PBE+D3(BJ) predicts that NbF5 (space group I4/m) has a bulk modulus B<sub>0</sub> of 20 GPa.
GW (G0W0@PBE) gives SnZr<sub>3</sub>O<sub>8</sub> (space group I-42m, no. 121) a calculated minimum direct band gap of 5.090 eV.
r2SCAN+D3(BJ) predicts that cadmium metal (space group Im-3m, no. 229) (remark: doubtful) has an average Fermi velocity of 14.83 10⁵ m/s.
GLLB-SC predicts that ordered MoSe<sub>0.5</sub>Te<sub>1.5</sub> (space group P3m1, no. 156) (at 2 gigapascals) has a calculated band gap of 0.73 eV.
DFT-PBEsol predicts that CdMgSSe (space group R3m, no. 160) (+2.4% uniaxial deformation along [0001], cell otherwise fixed) (remark: without LO-TO splitting) has a highest Γ-point phonon frequency of 320 cm^-1.
DFT-PBEsol predicts that fluorite hafnium dioxide has a V/N of 10.6 Å³ per atom. In the lab, it shows a volume of 11.15 Å³/atom (diffraction).
PET-MAD-S 1.6 (machine-learned potential) gives AgNaCl<sub>2</sub> (space group P4/mmm, no. 123) a V/N of 21.8 Å³ per atom.
MACE-MPA-0 (machine-learned potential) gives TiTaGe<sub>2</sub>Si<sub>2</sub> (space group F222, no. 22) a V/N of 15.2 Å³ per atom.
DFT-r2SCAN predicts that ReSnTe<sub>4</sub> (space group P2/m, no. 10) has a V/N of 29.1 Å³ per atom.
DFT (LDA) predicts that Rb2SnF6 (space group P-3) (+3.6% shear strain between [0001] and [1-100]) has an average electron effective mass of 0.61 m0.
rev-vdW-DF2 gives GaBNP (space group P3m1, no. 156) (at 2 gigapascals) a N(E) within ~0.2 eV of E<sub>F</sub> of 0.163 states/eV per atom and an average Fermi velocity of 11.69 10⁵ m/s.
DFT-PBEsol predicts that GeWO<sub>5</sub> (space group Pmm2, no. 25) has a V/N of 12.2 Å³ per atom.
revPBE predicts that a two-dimensional structure of platinum ditelluride (biaxial strain ε<sub>∥</sub> = +2%) (remark: without LO-TO splitting) has a highest Γ-point phonon frequency of 168 cm^-1.
DFT-r2SCAN gives Mg<sub>3</sub>SeTe<sub>2</sub> (space group Imm2, no. 44) a directional harmonic mean hole mass ⟨1/m<sub>h</sub>*⟩⁻¹ of 0.765 m0.
rSCAN gives a two-dimensional structure of GaIn<sub>4</sub>AlTe<sub>3</sub>Se<sub>3</sub> (biaxial strain ε<sub>∥</sub> = +0.75%) (remark: doubtful) an ionization energy of 5.72 eV.
GW (G0W0@PBE) gives AlBN<sub>2</sub> (space group P3m1, no. 156) ((0001) plane strained biaxially by +2%) a calculated band gap of 5.85 eV.
rev-vdW-DF2 gives NbMnS<sub>4</sub> (space group Amm2, no. 38) (+2.4% biaxial strain parallel to (100), zero out-of-plane strain) a maximum local spin moment of 2.567 Bohr magnetons and an average in-plane stress (tensile positive) of 3.926 GPa.
PW91 gives Cr<sub>5</sub>B<sub>3</sub> (space group I4/mcm, no. 140) (uniaxially strained by -3.6% along [001]) a calculated band gap of 0.00 eV. Measurements on unstrained Cr5B3 (I4/mcm) find a band gap of 0 eV (metallic, no gap).
DFT-PBEsol predicts that Be<sub>2</sub>Ge (space group Fm-3m, no. 225) ((110) plane strained biaxially by +0.75%) has a V/N of 12.8 Å³ per atom.
DFT-PBEsol gives InGa2PBi2 (space group I-4m2) (+2% uniaxial strain along [100], other dimensions held) a N(E) within ~0.2 eV of E<sub>F</sub> of 0.158 states/eV per atom, a strain energy E<sub>s</sub> of 2.233 meV per atom and a uniaxial stress (tension positive) of 1.327 GPa.
DFT-r2SCAN gives AuCuIn2Sn4 (space group P-3m1) a ΔE<sub>f</sub> of 0.00 eV/atom.
Stillinger-Weber (force field) gives sphalerite (zinc(II) sulfide) (-3.6% biaxial strain parallel to (001), zero out-of-plane strain) a minimum optical phonon frequency ω<sub>min</sub> at the Γ point (imaginary modes negative) of 503.3 cm^-1.
DFT-PBEsol gives ordered GaP<sub>0.5</sub>As<sub>0.5</sub> (space group P3m1, no. 156) ((0001) plane strained biaxially by +2.4%) a minimum optical phonon frequency ω<sub>min</sub> at the Γ point (imaginary modes negative) of 64.80 cm^-1.
PBE+U gives Ti<sub>3</sub>Eu<sub>4</sub>O<sub>10</sub> (space group I4/mmm, no. 139) a ΔE<sub>f</sub> of -3.49 eV/atom.
PBE0@PBE predicts that MgGeO<sub>2</sub> (space group Cmc2<sub>1</sub>, no. 36) (uniaxially strained by +1.5% along [010]) has a calculated minimum direct band gap of 4.066 eV.
DFT (LDA) predicts that ordered In<sub>0.5</sub>Ga<sub>0.5</sub>N (space group P3m1, no. 156) (cell parameters taken from InAlN<sub>2</sub>) has a C<sub>33</sub> of 362.6 GPa and a C<sub>44</sub> of 56.84 GPa.
DFT-PBE gives a sheet of VZrSe4 (+1.2% biaxial strain in its plane) an electron work function of 5.50 eV.
DFT-PBEsol predicts that VRuSi<sub>4</sub> (space group P4/mmm, no. 123) has a minimum optical phonon frequency ω<sub>min</sub> at the Γ point (imaginary modes negative) of 188.7 cm^-1.
MS2 predicts that a two-dimensional structure of GaIn<sub>3</sub>Se<sub>3</sub>S (biaxial strain ε<sub>∥</sub> = -0.75%) (remark: doubtful) has an ionization energy of 6.16 eV.
PET-MAD-S 1.6 (machine-learned potential) predicts that zinc-blende aluminum arsenide has a V/N of 22.9 Å³ per atom. In experiments on AlAs (F-43m), the volume is 22.67 Å³/atom (diffraction).
DFT-PBEsol predicts that NbVO<sub>4</sub> (space group Cmmm, no. 65) (+2.4% uniaxial deformation along [100], cell otherwise fixed) has an avg. NN distance r<sub>NN</sub> of 1.985 angstrom, a shortest Nb–neighbor distance in the first coordination shell of 2.003 angstrom and a maximum distance from Nb to its first-shell neighbors of 2.032 angstrom.
DFT-PBE gives ordered Mo<sub>3</sub>Al<sub>0.5</sub>Ga<sub>0.5</sub> (space group Pm-3, no. 200) a N(E) within ~0.2 eV of E<sub>F</sub> of 0.468 states/eV per atom.